DFT results

Crystal, Symmetry, System, experimental value, Theory, Theoretical Eg [eV]
Au₄InAg, R3, "(0001) biaxial strain, ε = +1%", -, DFT-PBEsol, 0.0
CaMg₄Mn, P-6m2, -, -, LAK, 0.0
C15 ZrZn₂, Fd-3m, at 4 GPa, "ZrZn2 (cubic Laves, MgCu2 type, Fd-3m) at ambient pressure: band gap 0 eV (a metal, no gap)", DFT (r2SCAN), 0.0
Ba2TiSnO6, Amm2, +2.4% uniaxial strain along [001], -, GLLB-SC, 4.3
ordered Mg₀.₅Zn₀.₅Cl₂, C2/m, "(100) biaxial strain, ε = +2.4%", -, PBE+D3(BJ), 4.2
ordered AlP₀.₅Sb₀.₅, R-3m, -, -, rev-vdW-DF2, 0.0
PdNi₂, C2/c, "(010) biaxial strain, ε = -0.8%", -, PW91, 0.0
Ru2PtNiGe4, Pm, -, -, r²SCAN+rVV10, 0.0
Mn₅Si₃, P6₃/mcm, "+2% strain along [11-20], no Poisson relaxation", "unstrained Mn5Si3 (P63/mcm): band gap 0 eV (metallic, no gap)", DFT-PBEsol, 0.0
Ag2Ta8O21, C2/m, -, -, DFT-PBEsol, 2.2
KMoTl2F6, Fm-3m, -, -, HSE06@PBE, 1.9
BaSrCaMgSi₂O₈, P3m1, +3% strain applied along the [0001] axis, -, PBE0@PBE, 7.0
Y2Zn3Sb4, P-43m, at 1 GPa, -, rSCAN, 1.0
La2NCl3, Ibam, +1% biaxial strain in the (001) plane, -, revTPSS, 3.5
WSSe, P-6m2, -, "WSSe (P3m1): optical gap 1.84 eV (film, 1 layer, photoluminescence band centre)", PBE0, 2.0
ordered W₀.₅Mo₀.₅S₂, P-6m2, at 1.5 GPa, "W0.5Mo0.5S2 (alloy, P63/mmc) at ambient pressure: band gap 1.4 eV (photoluminescence at ambient conditions)", GFN1-xTB (tight binding), 1.0